We ran DFT-LDA on L12 Zr3Al (under 4 GPa pressure) and found that its near-Fermi-level density of states (DOS, window half-width ≈ 0.2 eV) is 0.667 states/eV per atom and its ⟨v_F⟩ is 3.794 10⁵ m/s. When LaNi2Ge2 (I4/mmm) is calculated with revPBE, the near-Fermi-level density of states (DOS, window half-width ≈ 0.2 eV) is 0.786 states/eV per atom. When Ti2PtAl (P3m1) (at the lattice parameters of Ti2CuAl) is calculated with DFT (PBEsol), the near-Fermi-level density of states (DOS, window half-width ≈ 0.2 eV) is 0.706 states/eV per atom, the directionally averaged bare plasma frequency is 3.797 eV, the Drude ħω_p (ab-plane component) is 4.474 eV, the c-axis unscreened plasma energy is 1.795 eV, the ρ_0λ averaged over transport directions is 13.22 10⁻¹⁶ Ω m² and the bulk resistivity × MFP, basal plane is 9.700 10⁻¹⁶ Ω m². We ran DFT (PBEsol) on Pt7Li (Fm-3m) (at the lattice parameters of Pt7Cu) and found that its near-Fermi-level density of states (DOS, window half-width ≈ 0.2 eV) is 1.070 states/eV per atom. We ran BLYP on AgSb (P3m1) (remark: doubtful: it relaxed to a cell whose proportions differ from the given one's by over 8%) and found that its near-Fermi-level density of states (DOS, window half-width ≈ 0.2 eV) is 0.477 states/eV per atom and its ⟨v_F⟩ is 7.439 10⁵ m/s. Measurements on Ir (Fm-3m) find a shear modulus of 214 GPa, a Young's modulus of 524 GPa (annealed), a C11 of 600 GPa (single crystal, 294 K) and a C12 of 242 GPa (fcc, 298 K). When fcc Ir (Fm-3m) is calculated with DFT (PBEsol), the near-Fermi-level density of states (DOS, window half-width ≈ 0.2 eV) is 0.893 states/eV per atom, the ⟨v_F⟩ is 8.022 10⁵ m/s, the modulus of rigidity (Hill average) is 243.2 GPa, the Young's modulus E in the Hill approximation is 604.5 GPa, the C11 is 646.6 GPa and the C12 is 264.0 GPa. In the lab, Ti (P63/mmc) shows a plasma energy of 2.52 eV (Drude fit by eye to infrared optical constants). We ran DFT (PBEsol) on Ti (Fm-3m) and found that its near-Fermi-level density of states (DOS, window half-width ≈ 0.2 eV) is 1.654 states/eV per atom, its ⟨v_F⟩ is 3.551 10⁵ m/s, its directionally averaged bare plasma frequency is 6.016 eV and its ρ_0λ averaged over transport directions is 5.269 10⁻¹⁶ Ω m². When Nb2CAs MAX phase is calculated with rSCAN, the near-Fermi-level density of states (DOS, window half-width ≈ 0.2 eV) is 0.340 states/eV per atom.